Computed values

Compound & Symmetry & Case & Theory & Remark & Result & experiment \\
\hline
SrBrI & No. 129 & - & LDA & - & energy of formation -2.29 eV/atom & - \\
CsRbLi₂SnSe₄ & No. 3 & - & AK13 & - & calculated smallest direct gap 3.113 eV & - \\
Al₆PAs₅ & No. 115 & at 3 GPa & GFN1-xTB (tight binding) & - & volume 20.8 Å³/atom & - \\
yttrium gallium nitride Y₄GaN₅ & No. 71 & - & PET-MAD-S 1.6 (machine-learned potential) & - & volume 13.8 Å³/atom & - \\
intermetallic AuSn₂ & No. 58 & - & LDA & - & density of states within about 0.2 eV of the Fermi level 0.344 states/eV per atom & - \\
Ga₂PN & No. 26 & - & r2SCAN & - & density 4.976 g/cm³; mean distance to the nearest neighbour 2.071 Å; mean distance from N to its 4 nearest neighbours 2.007 Å; mean distance from P to its 4 nearest neighbours 2.320 Å & - \\
strontium cadmium oxide SrCd₂O₃ & No. 71 & on the lattice of SrZn2O3 & r2SCAN & without LO-TO splitting & top optical phonon 793 cm-1 & - \\
BiSb₃Te₆ & No. 8 & - & rVV10 & - & lowest optical phonon at the zone centre (negative if imaginary) 35.54 cm⁻¹ & - \\
β-WB & No. 63 & +2.4% uniaxial strain along [010] & HISS & - & density of states within about 0.2 eV of the Fermi level 0.323 states/eV per atom; mean Fermi velocity 8.022 10⁵ m/s; energy relative to the unstrained cell 7.514 meV/atom; uniaxial stress, positive in tension 9.363 GPa & - \\
coloradoite (HgTe) & - & - & N12-SX & - & calculated band gap 0.00 eV & band gap 0.0 eV (300 K) \\
intermetallic SrMgGa₃ & No. 119 & - & HSE06 & - & energy of formation -0.42 eV/atom & - \\
L12 Pt₃Al & - & -1.5% uniaxial strain along [111] & mBEEF & - & volume 14.0 Å³/atom & - \\
Sc₄BiSb₃Te₄ & No. 107 & on the lattice of Sc4BiSb3Se4 & HISS & - & calculated band gap 0.00 eV & - \\
RhAsSe & No. 198 & +1.5% biaxial strain in the (111) plane & HLE17 & - & calculated band gap 0.56 eV & - \\
intermetallic Nb₂VMo & No. 225 & - & HSE06 & - & calculated band gap 0.00 eV & - \\
CrWCl₄F₂ & No. 2 & - & HSE06 & - & largest spin moment on one atom 3.197 μB & - \\
ordered Zn₀.₅Hg₀.₅Te & No. 156 & +1.5% biaxial strain in the (11-20) plane & HSE06 & - & calculated band gap 0.55 eV & - \\
scandium platinum zinc silicide Sc₃PtZn₃Si₂ & No. 189 & - & r²SCAN+SOC & - & calculated band gap 0.00 eV & - \\
1T-TaS₂ & - & +1.2% uniaxial strain along [11-20] & HSE06+D3(BJ) & - & volume 18.2 Å³/atom & unstrained TaS2 (Fmm2): volume 35.06 Å³/atom (diffraction) \\
yttrium aluminum oxide YAlO₃ & No. 62 & -0.8% biaxial strain in the (001) plane & HSE06 & - & calculated smallest direct gap 7.312 eV & - \\
vanadium hafnium tantalum carbide VHfTaC₃ & No. 44 & - & HSEsol & - & calculated band gap 0.00 eV & - \\
gadolinium gallium oxide Gd₃GaO & No. 221 & -1.2% uniaxial strain along [001] & PBEsol & not the ground state & volume 20.6 Å³/atom & - \\
Sc₃GeSe₂ & No. 71 & - & HSE06 & - & density of states within about 0.2 eV of the Fermi level 0.254 states/eV per atom & - \\
TaSi₅C₆ & No. 156 & - & GFN1-xTB (tight binding) & without LO-TO splitting & top optical phonon 813 cm-1 & - \\
intermetallic ScZrRuFe & No. 216 & - & PBEsol & - & elastic constant C44 58.02 GPa; Poisson's ratio (Hill average) 0.308; longitudinal speed of sound in a polycrystal 5.826 km/s; transverse speed of sound in a polycrystal 3.066 km/s; elastic Debye temperature 408.2 K & - \\
intermetallic MgHf₂Sn & No. 123 & - & HSE12s & - & calculated band gap 0.00 eV & - \\
beryllium cadmium tin arsenide BeCdSn₂As₄ & No. 121 & - & HSE06 & - & hole mass (harmonic mean over directions) 0.119 m_e & - \\
sodium barium cesium chloride NaBa₂CsCl₆ & No. 146 & - & PBEsol & - & shear modulus (Hill average) 5.39 GPa; Young's modulus (Hill average) 14.64 GPa; elastic constant C11 26.06 GPa; elastic constant C12 16.01 GPa; elastic constant C13 13.79 GPa & - \\
chalcopyrite CdGeAs2 & I-42d & +1.5% uniaxial strain along [110] & r2SCAN & - & lattice constant a 6.025 Å; lattice constant c 11.20 Å; density 5.472 g/cm³; mean distance to the nearest neighbour 2.496 Å; shortest distance from As to its first shell of neighbours 2.445 Å; longest distance from As to its first shell of neighbours 2.664 Å & unstrained CdGeAs2 (chalcopyrite, I-42d): a = 5.943, c = 11.217 Å (298 K), density 5.6 g/cm³ (298 K, crystalline) \\
SrPbCu2P2 & P-3m1 & - & HSE06 & - & density of states within about 0.2 eV of the Fermi level 0.103 states/eV per atom; shear modulus (Hill average) 43.69 GPa; Young's modulus (Hill average) 109.1 GPa; elastic constant C11 149.4 GPa; elastic constant C12 45.09 GPa; elastic constant C13 42.44 GPa & - \\
chromium germanide CrGe₂ & No. 180 & - & r2SCAN & - & energy of formation 0.25 eV/atom & - \\
TiNbCAs & No. 187 & - & PET-OMat-S (machine-learned potential) & without LO-TO splitting & top optical phonon 581 cm-1 & - \\